formula  symmetry  system  functional  remark  theoretical E_gap [eV]  experimental value
SnZrTe4  P-3m1  -  vdW-DF-cx  -  0.00  -
Bi3Sb  Pm  +2.25% strain along [001], no Poisson relaxation  HSEsol  -  0.00  -
SnHfC2O8  I-4m2  pressurized to 1.5 GPa  PBE0@PBE  -  6.01  -
TaNO  C2/m  uniaxial strain ε = +0.8% along [001]  DFT-PBEsol  -  2.18  unstrained TaNO (C2/m): optical gap 2.15 eV (roughly, at an unstated temperature)
AlBN2  P-6m2  -  rVV10  -  2.35  -
thortveitite-type Mg2As2O7  C2/m  +1.6% uniaxial strain along [100]  GW (G₀W₀@PBE)  -  5.86  -
TaNb2AsP2  Cm  -  r2SCANh  -  0.00  -
TiMoCN  Pm  -  HSEsol  -  0.00  -
α-Si3N4  -  -  HSE06@PBE  -  6.10  optical gap 5.6 eV (powder, diffuse reflectance edge)
ordered Ga0.75Al0.25As  P3m1  pressurized to 4 GPa  HSEsol  -  1.48  Ga0.75Al0.25As (alloy, F-43m): band gap 1.81 eV (film, 300 K, direct, reflectivity)
anatase TiO2  I4_1/amd  (001) in-plane biaxial strain of -3%  GW (G₀W₀@PBEsol)  -  4.11  unstrained TiO2 (anatase, I41/amd): band gap 3.2 eV (bulk value)
ScSbSe2Te  R3m  +2.25% uniaxial strain along [1-100], other dimensions held  HSEsol  -  0.77  -
SrS  Fm-3m  fixed CaS cell  HSE06@PBE  -  3.01  unstrained SrS (rock salt, Fm-3m): band gap 4.3 eV (indirect)
HfMoS5  Pm  at 2.5 GPa  DFT-HSE06  -  0.00  -
ferroelectric LiTaO3  R3c  +2% uniaxial strain along [11-20], other dimensions held  vdW-DF2  -  3.62  unstrained LiTaO3 (R3c): optical gap 4.64 eV (single crystal, optical absorption)
delta-GaSe  P63mc  +4.5% biaxial strain in the (0001) plane  PBE0@PBE  doubtful: the step to a band edge, which was taken from another method's bands, may not hold here  0.00  GaSe (P63mc): band gap 2.3 eV (film, 3 layers, 77 K, scanning tunnelling spectroscopy)
Ga4Ru3  C2/m  (100) in-plane biaxial strain of +0.5%  DFT-PBEsol  -  0.00  -
Ni9Pt2Fe  P4/mmm  uniaxial strain ε = +2% along [001]  DFT (LDA)  -  0.00  -
IrOsS4  P2/m  pressurized to 1 GPa  rVV10  -  0.00  -
SnSi2  P3m1  -  DFT-PBEsol  doubtful: the gap is so narrow that the bands may be crossed or inverted  0.06  -
Li2F  P-3m1  uniaxial strain ε = -1.6% along [11-20]  DFT-PBEsol  -  0.00  -
SnMnS3  R3  -  DFT-r2SCAN  -  0.00  -
SnCu4As10  R3m  -  LAK  -  0.32  -
GeSi2N4  Pm  (010) in-plane biaxial strain of -0.75%  HSE06@PBE  -  5.07  -
ordered ZnS0.75Se0.25  P3m1  +1.5% biaxial strain in (0001), no Poisson relaxation  DFT-PBEsol  -  1.49  -
wurtzite ZnS  P6_3mc  (0001) in-plane biaxial strain of +2.4%  GW (G₀W₀@PBE)  -  3.00  unstrained ZnS (2H, P63mc): band gap 3.91 eV (2 K, gap at Gamma)
Ta3NbS8  -  sheet, +2% biaxial strain in its plane  DFT-r2SCAN  -  0.00  -
Tl3Ca  Pm-3m  -  DFT (LDA)  -  0.00  band gap 0 eV (a metal, no gap)
norsethite MgBaC2O6  R-3m  -  LAK  -  4.67  -
Cs2HfCl6  Fm-3m  -  DFT-HSE06  -  5.21  optical gap 5.6 eV (powder, photoluminescence excitation maximum of the intrinsic 375 nm emission)
CoMnV2  P4/mmm  -  DFT-r2SCAN  doubtful  0.00  -
TiHfSrBaO6  F-43m  -  DFT-HSE06  -  4.00  -